Computed values

La2CuSbSe5 in Pnma was studied in r2SCAN, of the electrons alone, at long wavelengths, where its RI equals 3.590 and its birefringence equals 0.332.
Ni3Pt3Rh4Ir2O18 in P3 was studied in HSE06, on the structure from r2SCAN+U, of the electrons alone, at long wavelengths, where its RI equals 2.929 and its birefringence equals 0.060.
TiNbVO6 in P2_1, no. 4 was studied in HSE06, on the structure from r2SCAN, of the electrons alone, at long wavelengths, where its RI equals 2.414 and its birefringence equals 0.134.
Within r2SCAN, of the electrons alone, at long wavelengths, Ga2Al2SnO8 in C2/m, no. 12 is found to have a RI of 1.828 and a birefringence of 0.068.
BaSr2V2O8 in R-3m, no. 166 was studied in HSE06, of the electrons alone, at long wavelengths, where its RI equals 1.864 and its birefringence equals 0.003.
Within r2SCANh, of the electrons alone, at long wavelengths, SnGeSe2 in P2_13, no. 198 is found to have a RI of 3.321 and a birefringence of 0.000.
Within r2SCAN0, of the electrons alone, at long wavelengths, SrB2O4 in Pccn, no. 56 is found to have a RI of 1.610 and a birefringence of 0.087. Measurements on SrB2O4 (Pbcn) find a refractive index of 1.66 (powder, at 589 nm, greatest principal value, grain immersion).
Within HSE06, of the electrons alone, at long wavelengths, Ti5WO13 in P2_1/c, no. 14 is found to have a RI of 2.385 and a birefringence of 0.097.
Within r2SCAN, of the electrons alone, at long wavelengths, Lu2W3O12 in Pbcn is found to have a RI of 1.659 and a birefringence of 0.021.
tialite (Al2TiO5) was studied in HSE06, of the electrons alone, at long wavelengths, where its RI equals 1.905 and its birefringence equals 0.090. In the lab, it shows a refractive index of 2.06 (at 589 nm, greatest principal value).
zinc-blende BeTe was studied in HSE06+D3, of the electrons alone, at long wavelengths, where its RI equals 2.628 and its birefringence equals 0.000. Experimentally, BeTe (F-43m) has a refractive index of 2.65 (at 589 nm).
B22P3S4 in P-3m1, no. 164 was studied in r2SCAN, of the electrons alone, at long wavelengths, where its RI equals 2.498 and its birefringence equals 0.342.